Task: estimate the HSE06@PBE result for the (100) surface plane of hafnium silicate (HfSiO4) [No. 119] (thickness t = 7.5 Å).
Answer: IP 7.27 eV

Q: What does rev-vdW-DF2 give for a sheet of Bi2S3 [R-3m] (1 layer)?
A: The IP is 6.61 eV.

Task: estimate the PBE+D3 result for a 2D sheet of cadmium chloride (CdCl2) [No. 115] (2-layer-thick film).
Answer: IP 7.85 eV

Task: estimate the r2SCAN meta-GGA result for the (11-20) surface plane of ordered Na0.5K0.5Cl [No. 166] (thickness t = 10.6 Å).
Answer: IP 6.25 eV

Q: What does r2SCAN+rVV10 give for a 2D sheet of AgBiOCl2 [No. 63] (number of layers: 1)?
A: The IP is 4.98 eV.

Q: What does r2SCAN+D3(BJ) give for a 2D sheet of tetragonal tin monoxide (3-layer-thick film)?
A: The IP is 4.39 eV.
When SnO (P4/nmm) is measured, the ionisation energy is 4.65 eV (film, p-type, measured in air, photoelectron spectroscopy in air).

Task: estimate the DFT (PBE) result for the (010) surface plane of brookite (titanium dioxide) (thickness t = 13.9 Å).
Answer: IP 7.74 eV
In experiments on TiO2 (phase not stated), the ionisation energy is 7.3 eV.

Task: estimate the DFT (PBEsol) result for a 2D sheet of tin lead oxide SnPbO2.
Answer: IP 4.71 eV

Q: What does HSE06@PBE give for a 2D sheet of Sb6SSe2Te6 [No. 8] (number of layers: 1) (remark: doubtful)?
A: The IP is 5.00 eV.

Task: estimate the HSE06@PBE result for a 2D sheet of ordered Cd0.5Hg0.5Br2 [No. 12] (2-layer-thick film).
Answer: IP 7.74 eV

Task: estimate the PBE+D3(BJ) result for a 2D sheet of tungsten trisulfide (WS3) [No. 130] (number of layers: 1).
Answer: IP 5.82 eV

Task: estimate the DFT (PBE) result for the (100) surface plane of bismuth niobium telluride BiNbTe4 [No. 31] (thickness t = 3.8 Å).
Answer: IP 5.27 eV

Q: What does rev-vdW-DF2 give for a 2D sheet of tin magnesium oxide Sn2MgO3 [No. 67] (2-layer-thick film)?
A: The IP is 4.37 eV.

Q: What does MS2 give for the (010) surface plane of ordered Ga0.5Al0.5As [No. 8] (thickness t = 8.0 Å)?
A: The IP is 5.42 eV.

Task: estimate the HSE06@PBE result for the (001) surface of orthorhombic SrSnO3 [Pnma] (5.8 Å film).
Answer: IP 6.58 eV
As measured, SrSnO3 (Pnma) has an ionisation energy of 8.024 eV (film, 11 nm, in situ UPS).

Task: estimate the PBE+D3(BJ) result for a sheet of Mo3Se2S4 [P1] (1 layer).
Answer: IP 5.63 eV

Q: What does HSE06@PBE give for the (010) surface of MgCdZn2O4 [Cm] (5.0 Å film)?
A: The IP is 7.06 eV.

Task: estimate the DFT (PBEsol) result for the (010) surface plane of monoclinic gallium(III) sulfide [No. 9] (thickness t = 6.4 Å).
Answer: IP 6.08 eV

Q: What does r2SCAN meta-GGA give for the (11-20) surface plane of ordered In0.5Al0.5Sb [No. 156] (thickness t = 4.5 Å)?
A: The IP is 5.41 eV.

Task: estimate the HSE06@PBE result for the (100) surface plane of calcium cadmium fluoride CaCdF4 [No. 12] (thickness t = 12.5 Å).
Answer: IP 9.70 eV

Q: What does HSE06 hybrid DFT give for the (11-20) surface plane of PbCdSeTe [No. 160] (thickness t = 8.7 Å)?
A: The IP is 5.55 eV.

Task: estimate the DFT-LDA result for the (110) surface plane of chalcopyrite copper gallium diselenide (thickness t = 4.0 Å).
Answer: IP 5.73 eV

Task: estimate the r2SCAN+D3(BJ) result for a 2D sheet of alpha-platinum dioxide [No. 164] (number of layers: 1).
Answer: IP 7.33 eV

Task: estimate the DFT (PBEsol) result for the (001) surface plane of ordered Ge0.5Si0.5O2 [No. 14] (thickness t = 4.7 Å).
Answer: IP 8.25 eV